First-principles data

crystal  space group  case  method  atomic volume [Å3/atom]  observed
BaFCl  F-43m  at 2 GPa  PET-MAD-S 1.6 (machine-learned potential)  25.9  BaFCl (P4/nmm) at ambient pressure: volume = 23.25 Å³/atom (diffraction)
Ga5P2As3  Cm  +1.5% uniaxial strain along [100]  DFT (PBEsol)  21.8  -
NaCl-type mercuric telluride  -  -  DFT (PBE)  29.0  HgTe (F-43m): volume = 33.85 Å³/atom (diffraction)
Pb2InTaO6  P4/mmm  -  vdW-DF-cx  13.8  -